Computed values

According to PBE+U, RbMn3F10 (space group #51) has an E_form of -2.79 eV per atom.
According to DFT-LDA, BaPbZr2O6 (space group #6) has an atomic volume of 14.3 Å³/atom.
According to DFT (PBEsol), Y2Sc2AlInN6 (space group #10) has an E_form of -1.37 eV per atom.
At the SCAN level, YTaPt2 (space group #38) (remark: doubtful: it includes the strain energy of another functional's geometry) shows an E_form of -0.99 eV per atom.
According to DFT-LDA, Ba2BiTaO6 (space group I4/m) (+2.4% uniaxial strain along [001]) (remark: without LO-TO splitting) has a highest phonon wavenumber at q = 0 (without LO–TO splitting) of 768 cm-1.
At the HSE06@PBE level, I2O5 (space group P21/c) (+3% biaxial strain in the (010) plane, other dimensions held) shows a theoretical smallest direct gap of 4.109 eV.
According to PET-OMat-S (machine-learned potential), NbSnBi (space group Cc) has a bulk modulus B0 of 91 GPa.
According to Tersoff (force field), silica (space group #46) ((001) in-plane biaxial strain of +1.5%) has a strain energy per atom of 3.337 meV/atom and an average in-plane normal stress (+ tensile, − compressive) of 1.894 GPa.
According to PET-OMat-S (machine-learned potential), RhCuAl4 (space group #123) has an elastic stiffness constant C44 of 43.19 GPa, a VRH Poisson's ratio of 0.318, a polycrystalline longitudinal sound velocity of 6.085 km s⁻¹, a transverse sound velocity vt of the polycrystalline aggregate of 3.143 km s⁻¹ and a Debye temperature (elastic) of 409.5 K.
According to PET-OMat-S (machine-learned potential), La2PtZn (space group P4/mmm) has a bulk modulus B0 of 58 GPa.
At the DFT (PBE) level, NaSr2AsCl2 (space group #187) (remark: doubtful: the gap is so narrow that the bands may be inverted) shows a conduction-band effective mass of 0.18 m0.
According to PBE+U, MgCr3Ni4O12 (space group Im-3) has an E_form of -1.43 eV per atom.
At the DFT (PBE) level, hafnium titanate (space group #113) ((110) in-plane biaxial strain of -2.4%) shows an atomic volume of 11.3 Å³/atom.
At the hybrid DFT (HSE06) level, TiSi3O8 (space group R3m) shows a theoretical Eg of 5.99 eV.
According to DFT (PBE), Sr2BiNbO6 (space group #38) has a theoretical smallest direct gap of 3.397 eV.
According to DFT (PBE), KB2C6 (space group Amm2) has a d_max from B to its first coordination shell of 1.538 Å.
At the MACE-MPA-0 (machine-learned potential) level, In4P2AsSb (space group P-4m2) (+1.5% biaxial strain in the (001) plane) shows a strain energy per atom of 2.419 meV/atom and an average in-plane normal stress (+ tensile, − compressive) of 0.869 GPa.
At the MACE-MPA-0 (machine-learned potential) level, NiPt (space group #3) shows an atomic volume of 13.6 Å³/atom.
According to DFT (PBE), Ti4GeSi (space group #187) has an E_form of -0.59 eV per atom.
At the DFT (PBEsol) level, SnHfO4 (space group Cmmm) shows a wavenumber of the lowest-lying optical phonon at the Brillouin zone centre (negative if imaginary) of 118.8 cm-1.
According to DFT (r2SCAN), Al2NP (space group #156) ((0001) in-plane biaxial strain of +2.4%) has a wavenumber of the lowest-lying optical phonon at the Brillouin zone centre (negative if imaginary) of 157.5 cm-1.
According to DFT (PBE), ZnAg2Sn (space group Fm-3m) has a theoretical Eg of 0.00 eV.
At the DFT (PBEsol) level, monoclinic KO3Cl (space group #11) shows an atomic volume of 17.3 Å³/atom. As measured, it has a volume of 17.05 Å³/atom (diffraction).
According to DFT-LDA, InLiO (space group P4/mmm) (-1.6% biaxial strain in the (110) plane) has a unit cell dimension a of 2.935 Å, a lattice parameter c of 4.352 Å, a theoretical density of 6.107 g/cc, a mean nearest-neighbour distance of 2.085 Å, a shortest Li nearest-neighbour distance of 2.039 Å and a d_max from Li to its first coordination shell of 2.110 Å.
At the DFT (PBE) level, K2MgZrO4 (space group #216) shows a theoretical density of 2.388 g/cc, a mean nearest-neighbour distance of 2.372 Å, a unit cell dimension a of 8.950 Å and a ⟨dNN⟩ (Zr site, 4-fold coordination) of 1.955 Å.
According to LDA (VWN), WMoS4 (space group P-6m2) (+1.2% biaxial strain in the (0001) plane) has a directionally averaged hole effective mass (harmonic mean) of 0.621 m0.
According to PBE0, Ge3N4 (space group I-43d) has a theoretical smallest direct gap of 4.218 eV.
According to PET-OMat-S (machine-learned potential), Hf2ZrNbO8 (space group #115) has an atomic volume of 11.2 Å³/atom.
According to PET-OMAD-S (machine-learned potential), InYSb2N4 (space group #25) has a wavenumber of the lowest-lying optical phonon at the Brillouin zone centre (negative if imaginary) of -248.9 cm-1.
At the r²SCAN+rVV10 level, BeLa2Sb2S (space group #187) shows an atomic volume of 34.3 Å³/atom.
At the DFT (r2SCAN) level, MgCdZn3O5 (space group #160) (remark: doubtful: it includes the strain energy of another functional's geometry) shows an E_form of -1.77 eV per atom.
According to PBE+D3(BJ), zinc oxide (space group #216) (uniaxially strained by -0.8% along [111]) has an atomic volume of 12.1 Å³/atom. As measured, unstrained ZnO (P63mc) has a volume of 11.90 Å³/atom (293 K, diffraction).